First-principles data

With r2SCAN, we obtain for hexagonal ZrCoGe (P-62m) an average volume per atom of 15.7 Å³ per atom. Calculations on triclinic C15H12N4O4 (P-1) with r²SCAN+rVV10 yield an average volume per atom of 9.1 Å³ per atom. With r2SCAN, we obtain for orthorhombic LaRh (Cmcm) an average volume per atom of 23.6 Å³ per atom. Calculations on monoclinic Zr2Ti3Si4 (P21/c) with r2SCAN yield an average volume per atom of 16.2 Å³ per atom. Calculations on orthorhombic Ca2Pd2Sn (Fdd2) with r2SCAN yield an average volume per atom of 23.2 Å³ per atom. With r2SCAN, we obtain for tetragonal Zr4NbN4 (I4/m) an average volume per atom of 13.0 Å³ per atom. With r2SCAN, we obtain for Zr2Rh2Au (P4/mbm) an average volume per atom of 17.9 Å³ per atom. With r2SCAN, we obtain for orthorhombic Fr2CdH4 (Pnma) an average volume per atom of 24.8 Å³ per atom. With r2SCAN, we obtain for monoclinic La6Rh3Sn (P21/m) an average volume per atom of 30.4 Å³ per atom. Calculations on orthorhombic Sc3Ga5 (Cmcm) with r2SCAN yield an average volume per atom of 18.0 Å³ per atom. With r²SCAN+rVV10, we obtain for orthorhombic HfS3 (Cmcm) an average volume per atom of 20.9 Å³ per atom. With r2SCAN, we obtain for monoclinic Sc2TiSe4 (C2/m) an average volume per atom of 22.6 Å³ per atom. Calculations on cubic Ru2NbIn (Fm-3m) with r2SCAN yield an average volume per atom of 15.9 Å³ per atom. With r²SCAN+rVV10, we obtain for rhombohedral PdPtBi6 (R-3) an average volume per atom of 27.4 Å³ per atom. Calculations on monoclinic NiMn5Cl12 (C2/m) with r²SCAN+U+rVV10 yield an average volume per atom of 22.4 Å³ per atom. With r²SCAN+rVV10, we obtain for monoclinic C36H42Cr (C2) an average volume per atom of 8.4 Å³ per atom. Calculations on orthorhombic LaMgTe2 (Amm2) with r²SCAN+rVV10 yield an average volume per atom of 30.4 Å³ per atom. With r2SCAN, we obtain for orthorhombic EuCo2Ga3 (Cmcm) an average volume per atom of 16.7 Å³ per atom. Experiment gives EuCo2Ga3 (Cmcm) a volume of 16.84 Å³/atom (diffraction). With r2SCAN, we obtain for YbHgSn (P63mc) an average volume per atom of 25.7 Å³ per atom. Calculations on monoclinic RhF5 (C2/c) with r²SCAN+rVV10 yield an average volume per atom of 12.4 Å³ per atom. In experiments on RhF5 (P21/c), the volume is 13.83 Å³/atom (diffraction). Calculations on triclinic Rb6Be8O11 (P-1) with r2SCAN yield an average volume per atom of 14.8 Å³ per atom. Calculations on rhombohedral Pd3CuAl4 (R3) with r2SCAN yield an average volume per atom of 14.1 Å³ per atom. Calculations on Mg16PdAl12 (Cm) with r2SCAN yield an average volume per atom of 19.3 Å³ per atom. Calculations on tetragonal ZnGa2Al (P4/mmm) with r2SCAN yield an average volume per atom of 16.2 Å³ per atom. Calculations on monoclinic Rb2CuV2O4(PO4)2 (P21/c) with r²SCAN+U yield an average volume per atom of 14.2 Å³ per atom. When Rb2CuV2O4(PO4)2 (P21/c) is measured, the volume is 14.08 Å³/atom (100 K, diffraction). Calculations on monoclinic Eu2Fe(BO3)2 (C2/m) with r²SCAN+U yield an average volume per atom of 11.5 Å³ per atom. With r2SCAN, we obtain for CoNi2InB (P4/mmm) an average volume per atom of 11.6 Å³ per atom. Calculations on triclinic Na2AmF6 (P-1) with r2SCAN yield an average volume per atom of 12.4 Å³ per atom. Calculations on orthorhombic Rb3CdPb4 (Pmmn) with r2SCAN yield an average volume per atom of 42.8 Å³ per atom. With r2SCAN, we obtain for tetragonal Sc5Ga2Si (I4/mcm) an average volume per atom of 20.3 Å³ per atom. Calculations on monoclinic LiBaPuO5 (C2/c) with r2SCAN yield an average volume per atom of 15.9 Å³ per atom. Calculations on rhombohedral HgZrI2 (R3m) with r²SCAN+rVV10 yield an average volume per atom of 33.0 Å³ per atom.